Calculated properties

- trigonal RaBi2O6 (radium bismuth oxide) (P-31m): r2SCAN volume 18.1 Å³ per atom
- rhombohedral CoSc2SnO6 (cobalt scandium tin oxide) (R3): r2SCAN+U volume 11.6 Å³ per atom
- tetragonal ordered AlSb0.5As0.5 (I-42d): r2SCAN+rVV10 volume 25.8 Å³ per atom
- orthorhombic La-Zn-In compound La3Zn2In3 (Immm): r2SCAN volume 26.3 Å³ per atom
- orthorhombic Am3CmV4O16 (C222): r2SCAN volume 14.3 Å³ per atom
- rhombohedral La-Nb-Ni compound LaNb2Ni9 (R-3m): r2SCAN volume 13.2 Å³ per atom
- monoclinic Zn-In-Ga compound Zn4In2Ga5 (C2/m): r2SCAN volume 19.0 Å³ per atom
- Sr2MnPt4Si3 (P-4m2): r2SCAN volume 18.7 Å³ per atom
- tetragonal Pt-Au-Zn compound Pt3AuZn4 (P4/mmm): r2SCAN volume 14.5 Å³ per atom
- triclinic Ag6CuCl8 (silver copper chloride) (P-1): r2SCAN+U+rVV10 volume 23.0 Å³ per atom
- orthorhombic lanthanum digermanide (Cmmm): r2SCAN volume 24.2 Å³ per atom
- monoclinic AcPuN3 (actinium plutonium nitride) (C2/m): r2SCAN volume 15.6 Å³ per atom
- tetragonal Ag-Au-Zn compound Ag2Au5Zn (I4/mmm): r2SCAN volume 17.0 Å³ per atom
- trigonal RbHgTaBr6 (rubidium mercury tantalum bromide) (P-31c): r2SCAN+rVV10 volume 37.2 Å³ per atom
- rhombohedral CaCu3V4O12 (calcium copper vanadium oxide) (R-3): r2SCAN+U volume 9.7 Å³ per atom; vs experiment: CaCu3V4O12 (Im-3): volume 9.66 Å³/atom (diffraction)
- rhombohedral zirconium monoarsenide (R3m): r2SCAN volume 20.5 Å³ per atom; vs experiment: ZrAs (P63/mmc): volume 20.16 Å³/atom (diffraction)
- triclinic C16H18Cu4I4N6 (P-1): r2SCAN+rVV10 volume 12.3 Å³ per atom; vs experiment: volume 12.90 Å³/atom (223 K, diffraction)
- orthorhombic Y-Pt-Zn compound Y2PtZn3 (Pmm2): r2SCAN volume 20.0 Å³ per atom
- V2MoZn (P4/mmm): r2SCAN volume 14.2 Å³ per atom
- tetragonal LaEuCuO4 (lanthanum europium copper oxide) (I4mm): r2SCAN+U volume 13.6 Å³ per atom
- monoclinic K3AgNi2F9 (potassium silver nickel fluoride) (C2/m): r2SCAN+U volume 14.0 Å³ per atom
- La2ZnIn (P4/mmm): r2SCAN volume 28.7 Å³ per atom
- Hf2ZrIn3 (Cmmm): r2SCAN volume 21.5 Å³ per atom
- monoclinic ordered AuIn0.5Ga0.5 (P2_1/m): r2SCAN volume 19.6 Å³ per atom
- orthorhombic La-Pt-Zn compound LaPtZn2 (Cmcm): r2SCAN volume 20.1 Å³ per atom
- Mg3NiGa3Ge2 (P-62m): r2SCAN volume 16.9 Å³ per atom
- tetragonal Mn-Zn-Al compound MnZnAl2 (I4/mmm): r2SCAN volume 14.1 Å³ per atom
- Mg2Pd3Sb2 (R3m): r2SCAN volume 18.8 Å³ per atom
- orthorhombic Ba3Ga2Ge2 (barium gallium germanide) (Immm): r2SCAN volume 31.2 Å³ per atom
- Ni14GeSb (P4/mmm): r2SCAN volume 11.2 Å³ per atom
- tetragonal Sr-La-Zn compound SrLa3Zn2 (P4/mmm): r2SCAN volume 33.2 Å³ per atom
- monoclinic Sn5Te6 (tin telluride) (C2/m): r2SCAN+rVV10 volume 32.1 Å³ per atom